## rubidium auride oxide (Cmcm)
HSE06 results
calculated smallest valence-to-conduction band separation at the same k-point: 1.44 eV

## CoSrGe2O6 (C2/m)
r2SCAN+U results
remark: the magnetic order is undecided
maximum local magnetic moment: 2.59 μ_B
net magnetization: 0.27 T
energy change from FM to the most stable non-FM ordering: -0.1 meV per magnetic atom

## BiPd3 (Pmmn)
r2SCAN results
magnetization M: 0.0 μB/atom

## Cs2PtAu2C4N4 (P-1)
r2SCANh results
calculated energy gap: 2.7 eV

## CdCaNa2Sb2 (Pmc2_1)
r2SCAN+rVV10 results
ΔEf: -0.7 eV atom⁻¹

## KMn3O6 (P2/m)
r2SCAN results
maximum local magnetic moment: 3.18 μ_B
net magnetization: 0.00 T
energy change from FM to the most stable non-FM ordering: -12 meV per magnetic atom

## LiRbO (Pnma)
r2SCAN+rVV10 results
volume per atom: 16 A^3/atom
measured: volume = 17.11 Å³/atom (diffraction)

## Ni2Mg7O10 (P4/mmm)
r2SCAN results
calculated energy gap: 0.1 eV

## Pd4SbTe7 (R3)
vdW-DF-cx results
volume per atom: 24 A^3/atom

## SrNaRbBr4 (Imma)
r2SCAN results
mass per unit volume: 3.00 g/cm^3
decomposition energy (negative if stable): 68 meV atom⁻¹
atomization energy per atom: 3.35 eV atom⁻¹

## AuLiS2 (C2/m)
HSE06+D3 results
magnetization M: 0.0 μB/atom

## MoFeCl6 (R3)
r2SCAN+U+rVV10 results
maximum local magnetic moment: 4.01 μ_B
net magnetization: 0.00 T
energy change from FM to the most stable non-FM ordering: -129 meV per magnetic atom

## PtRaO3 (P6_3mc)
vdW-DF3-opt2 results
decomposition energy per O2 released: 2.89 eV per molecule

## AlRb6Sb3 (P2_1/m)
r2SCAN+rVV10 results
rigidity modulus: 8 GPa
elastic modulus (E): 21 GPa

## double perovskite FeCoLa2O6 (P2_1/c)
r2SCAN results
decomposition energy (negative if stable): 13 meV atom⁻¹
atomization energy per atom: 6.11 eV atom⁻¹

## Sc2BC2 (I4/mmm)
PBE results
mass per unit volume: 3.49 g/cm^3
decomposition energy (negative if stable): -23 meV atom⁻¹
atomization energy per atom: 6.62 eV atom⁻¹
total density of states (TDOS) at EF: 0.36 per eV per atom